r²SCAN run on Ba2Mg3H10 (space group No. 12) finished: average electron effective mass = 0.70 m_e
r²SCAN run on Mg6Co16Si7 (space group No. 225) finished: density of states at the Fermi level = 0.62 per eV per atom
r²SCAN run on VNiRhPt (space group No. 119) finished: average QTAIM atomic volume of V = 9.0 Å^3, average QTAIM atomic volume of Ni = 10.8 Å^3, average QTAIM atomic volume of Rh = 15.1 Å^3, average QTAIM atomic volume of Pt = 17.5 Å^3
r²SCAN+rVV10 run on Ca6AlSb2 (space group P-62m) finished: C11 = 59.3 GPa, C12 = 34.3 GPa, C13 = 20.8 GPa, C33 = 62.1 GPa, C44 = 30.4 GPa
r²SCAN run on ZnHfN2 (space group No. 141) finished: C11 = 405 GPa, C12 = 209 GPa, C13 = 146 GPa, C33 = 163 GPa, C44 = 127 GPa, C66 = 160 GPa
r²SCAN shifted to the HSE06 gap run on RuSbO4 (space group No. 13) finished: long-wavelength index of refraction = 2.57, high-frequency dielectric constant = 6.61, refractive index n (λ = 589 nm) = 2.95, long-wavelength Δn = 0.288, birefringence (λ = 589 nm) = 0.726, direct absorption onset at α = 1 μm⁻¹ = 1.95 eV
r²SCAN+rVV10 shifted to the HSE06 gap run on Li2TlVSe4 (space group I-42m) finished: calculated absorption onset relative to the band gap = 0.00 eV, direct absorption onset at α = 10 μm⁻¹ = 1.56 eV, direct absorption coefficient at 589 nm = 22 per μm, limiting efficiency of a 0.5-micrometre-thick solar cell based on the direct absorption spectrum = 32.6 %
r²SCAN run on MoNi2Pd (space group No. 47) finished: density of states at the Fermi level = 0.84 per eV per atom
r²SCAN+U run on sarcopside-type Fe3(PO4)2 finished: μ_0M_s = 0.31 T
r²SCAN run on Zr2Ti4Co3C3 (space group C2/c) finished: average QTAIM atomic volume of Zr = 13.8 Å^3, average QTAIM atomic volume of Ti = 9.2 Å^3, average QTAIM atomic volume of Co = 18.1 Å^3, average QTAIM atomic volume of C = 12.8 Å^3
r²SCAN run on Li2SeCl6 (space group No. 148) finished: r²SCAN bandgap excluding SOC = 3.22 eV
r²SCAN+rVV10 run on vacancy-ordered double perovskite Cs2HfI6 finished: volume per atom = 43 Å^3/atom; vs measured: volume 43.46 Å³/atom (diffraction)
r²SCAN run on Na4Cr3VSe8 (space group No. 166) finished: local magnetic moment on Cr = 2.98 μB, local magnetic moment on V = 1.88 μB
r²SCAN+U run on K2NaNpF6 (space group No. 14) finished: net magnetization = 0.4 μ_B/atom
r²SCAN+rVV10 run on NaYTeS (space group No. 160) finished: average QTAIM atomic volume of Na = 9.7 Å^3, average QTAIM atomic volume of Y = 15.4 Å^3, average QTAIM atomic volume of Te = 45.3 Å^3, average QTAIM atomic volume of S = 35.5 Å^3
r²SCAN run on CoRh2Pt5 (space group No. 69) finished: average QTAIM atomic volume of Co = 10.1 Å^3, average QTAIM atomic volume of Rh = 13.6 Å^3, average QTAIM atomic volume of Pt = 15.9 Å^3